First-principles data

1. CrCoSi2 (space group P21): HSE sizes of the largest moments within atomic spheres (Cr) 1.77 μB, sizes of the largest moments within atomic spheres (Co) 1.03 μB
2. FePtInO6 (space group P42nm): HSE sizes of the largest moments within atomic spheres (Fe) 3.98 μB, sizes of the largest moments within atomic spheres (Pt) 0.60 μB, sizes of the largest moments within atomic spheres (O) 0.20 μB
3. SrCr₂F₆ (space group C2/m): HSE sizes of the largest moments within atomic spheres (Cr) 3.10 μB
4. FrPoF₆ (space group R-3m): HSE sizes of the largest moments within atomic spheres (F) 0.14 μB, sizes of the largest moments within atomic spheres (Po) 0.11 μB
5. LaAl12O19 (space group P63mc): HSE sizes of the largest moments within atomic spheres (La) 0.25 μB
6. Mn₂V₃O₈ (space group C2/m): HSE sizes of the largest moments within atomic spheres (Mn) 4.17 μB, sizes of the largest moments within atomic spheres (V) 0.81 μB
7. Rb2NiHCl6 (space group C2/m): HSE sizes of the largest moments within atomic spheres (Ni) 1.10 μB
8. FeW₃(PO₄)₆ (space group P1): HSE sizes of the largest moments within atomic spheres (Fe) 4.13 μB, sizes of the largest moments within atomic spheres (W) 0.43 μB
9. Li₅Fe₃Sn₂O₁₀ (space group P-1): HSE sizes of the largest moments within atomic spheres (Fe) 4.00 μB, sizes of the largest moments within atomic spheres (O) 0.16 μB
10. Ca₃FeScSi₃O₁₂ (space group Ia-3): HSE sizes of the largest moments within atomic spheres (Fe) 4.12 μB
11. Ca₂MnRuO₆ (space group C2/m): HSE sizes of the largest moments within atomic spheres (Mn) 3.26 μB, sizes of the largest moments within atomic spheres (Ru) 1.55 μB, sizes of the largest moments within atomic spheres (O) 0.13 μB
12. orthorhombic potassium manganese trifluoride (space group Pnma): HSE sizes of the largest moments within atomic spheres (Mn) 4.25 μB; vs lab value: ordered moment = 4.8 μB (for Mn, give or take 0.2, at 10 K, by neutron diffraction, on a powder)